{"formula": "demicheleite-(Cl) (bismuth sulfochloride)", "case": "sulfur-site antimony (Sb_S), 25% Sb", "experimental value": "undoped BiSCl (Pnma): band gap = 1.9 eV (powder)", "xc": "DFT (r2SCAN)", "calculated widest gap in the density of states around E_F [eV]": 1.086, "calculated occupied-unoccupied gap [eV]": 0.000}
{"formula": "Ta-Ag-Cu-Al compound Ta2AgCuAl2", "sg": "Pm, monoclinic", "case": "tantalum-site tungsten (W_Ta) (next to 2 Ag, 7 Al, 3 Cu and 4 Ta), 1 in 12", "xc": "MACE-MPA-0 (machine-learned potential)", "substitution energy [eV]": 0.61}
{"formula": "4H-SnS2", "sg": "P63mc", "case": "Zn substituting for Sn, 1 in 8", "xc": "SevenNet-0 (machine-learned potential)", "remark": "doubtful: it includes the strain energy of another functional's geometry", "substitution energy [eV]": 1.32}
{"formula": "CdHg2Zn2Se5", "sg": "Cm", "case": "Mn substituting for Zn (site 1 of 2), 1 in 6", "xc": "DFT (r2SCAN)", "unit-cell edge length a [Å]": 7.305, "b-axis length [Å]": 4.217, "c [Å]": 17.54, "average distance from the impurity site to the 4 nearest atoms [Å]": 2.572, "volume change per atom [%]": 0.675}
{"formula": "Sr2Ca4La", "sg": "P3m1", "case": "(11-20) surface, 7.8 Å film", "xc": "MACE-MPA-0 (machine-learned potential)", "E_surf [J m-2]": 0.39}
{"formula": "rhodium nickel silicide (RhNiSi2)", "sg": "P4mm, tetragonal", "case": "nickel-site platinum (Pt_Ni), 1 in 8", "xc": "HSE03", "near-Fermi-level density of states (DOS, window half-width ≈ 0.4 eV) [states/eV per atom]": 0.266}
{"formula": "Al3Ga3As4Sb2", "sg": "Pmm2, orthorhombic", "case": "neutral gallium-on-antimony antisite defect (Ga_Sb) (site 2 of 2), 24-atom cell", "xc": "DFT (r2SCAN)", "remark": "doubtful", "net spin magnetic moment per cell [μ_B]": 0.469, "maximum spin magnetic moment on a single atom [μ_B]": 0.077}
{"formula": "diniobium carbide", "sg": "P-3m1, trigonal", "case": "(10-10) facet, 13.5 Å film", "xc": "DFT (PBEsol)", "mean nearest-neighbour distance [Å]": 2.151, "extent of the slab's atomic coordinates along the surface normal [Å]": 12.07, "shortest nearest-neighbor distance [Å]": 2.089}